Calculated properties

1. NbTi5C6 (space group C2/m): DFT-HSE06 calculated electronic band gap 0.00 eV
2. RuPdGa2 (space group P4/mmm): DFT (LDA) calculated electronic band gap 0.00 eV
3. triclinic GeSnSSe3 (space group P1): DFT-HSE06 calculated electronic band gap 0.86 eV
4. dittmarite-type KH2MnPO5, (100) surface plane, 11.3-Å-thick slab: DFT-PBEsol (remark: not the ground state) calculated electronic band gap 1.84 eV
5. AgAlSe2 (space group P42/m): LAK calculated electronic band gap 3.08 eV; vs experiment: AgAlSe2 (I-42d): band gap 2.5 eV
6. tetragonal Rh2VTi (space group P4/mmm): SG4 calculated electronic band gap 0.00 eV
7. orthorhombic CuY3O (space group Cmcm), (100) surface plane, 3.6-Å-thick slab: DFT-r2SCAN calculated electronic band gap 0.00 eV
8. tetragonal Ta2S (space group P4/nmm), sheet, 2 ML: HSE06+D3(BJ) calculated electronic band gap 0.00 eV